{"compound": "GaAgTe₂", "space_group": "I-42d", "method": "AM05", "remark": "doubtful: it includes the strain energy of another functional's geometry", "formation energy per atom [eV/atom]": -0.25, "experiment": "formation enthalpy -140.2 kJ/mol"}
{"compound": "Ba₄C₃F", "space_group": "Pm-3m", "method": "DFT-HSE06", "remark": "doubtful: it includes the strain energy of another functional's geometry", "formation energy per atom [eV/atom]": 0.44}
{"compound": "SnO₂", "space_group": "Ama2", "method": "DFT-HSE06", "calculated bandgap energy [eV]": 3.97, "experiment": "SnO2 (rutile, P42/mnm): band gap 3.5 eV"}
{"compound": "SnGeC₆", "space_group": "P3m1", "method": "DFT-r2SCAN", "lowest ω_opt(Γ) (< 0 if imaginary) [cm-1]": 94.49}
{"compound": "ZrMg₂O₄", "space_group": "Pbam", "system": "constrained to the Mg₂TiO₄ lattice", "method": "HSE06+BSE", "E_b^exc of the direct-exciton ground state [eV]": 0.737, "spectral position of the lowest-energy bright exciton [eV]": 4.627, "refractive index n at 589 nm with electron-hole interaction": 2.018}
{"compound": "hexagonal LiO", "space_group": "P6₃/mmc", "system": "sheared by +3% between the [0001] and [11-20] axes", "method": "PBE0", "calculated bandgap energy [eV]": 5.12, "experiment": "unstrained LiO (P63/mmc): optical gap 3.0 eV (powder, 295 K, UV/Vis diffuse reflectance)"}
{"compound": "Au₅Ta", "space_group": "P4/mmm", "method": "DFT-r2SCAN", "electron mean free path at 300 K [nm]": 9.955}
{"compound": "Be2Zn3SSe4", "space_group": "R3m", "method": "SevenNet-0 (machine-learned potential)", "V/N [A^3/atom]": 20.5}
{"compound": "B1 CdO", "system": "-0.75% (110) biaxial strain", "method": "mBEEF", "remark": "doubtful: the gap is so narrow that the bands may be crossed or inverted", "calculated bandgap energy [eV]": 0.08, "experiment": "CdO (Fm-3m): optical gap 2.3 eV (undoped)"}
{"compound": "Nb2In", "space_group": "I4/mmm", "method": "DFT (LDA)", "average DOS within approximately ±0.2 eV of the Fermi level [states/eV per atom]": 0.894, "average electron speed at the Fermi level [10⁵ m/s]": 3.262}
{"compound": "W₃Ti₃Si₄", "space_group": "Amm2", "method": "DFT-PBEsol", "lowest ω_opt(Γ) (< 0 if imaginary) [cm-1]": 99.49, "electron-phonon coupling constant λ": 0.691, "electron mean free path at 300 K [nm]": 2.766}
{"compound": "chalcopyrite ZnGeP2", "space_group": "I-42d", "method": "DFT (LDA)", "formation energy per atom [eV/atom]": -0.23, "experiment": "formation enthalpy -96.7 kJ/mol"}